Simulation summary

formula, symmetry, case, method, remark, result, expt.
Co6TiSiGe5, P6mm, +1.5% uniaxial strain along [0001], DFT (LDA), -, magnetic moment 0.0 μB/atom, -
trigonal Hf3S4Se2, P-3m1, P-3m1 order with 33% unlike pairs, PET-MAD-S 1.6+D3(BJ) (machine-learned potential), -, bulk modulus 33 GPa, -
Cu2ClI, P4mm, -, PBE+D3(BJ), -, electron effective mass 0.25 m_e, -
cubic SnAuZnLi, F-43m, -, r2SCAN+D3(BJ), -, volume 17 Å³/atom, -
MoSTe, P63mc, -, DFT (LDA), -, theoretical band gap 0.4 eV, -
tetragonal AlGa2PAs2, I-4m2, -2.4% biaxial strain in the (100) plane, PBEsol+D3(BJ), -, electron effective mass 0.35 m_e, -
monoclinic SnGe3Te4, C2/m, -, DFT-PBEsol, -, formation energy -0.1 eV/atom, -
monoclinic SnGeSiO6, P2, -, DFT-PBE, -, theoretical band gap 2.8 eV, -
rhombohedral Ga3In4P6As, R3m, -, LAK, doubtful: it includes the strain energy of another functional's geometry, formation energy -0.4 eV/atom, -
orthorhombic Zn4MgSeTe4, Imm2, -1.2% uniaxial strain along [001], DFT-PBE, -, longest distance from Mg to its first shell of neighbours 2.780 Å; mean transverse strain 0.438 %, -
tetragonal TaLi3O4, I4/mmm, -, hybrid DFT (HSE06), -, theoretical smallest direct gap 3.145 eV, "TaLi3O4 (alloy, Fm-3m): smallest direct gap 4.95 eV (diffuse reflectance)"
Zr2TiSSe5, Cm, +2% uniaxial strain along [010], r2SCAN+D3(BJ), -, theoretical band gap 0.3 eV, -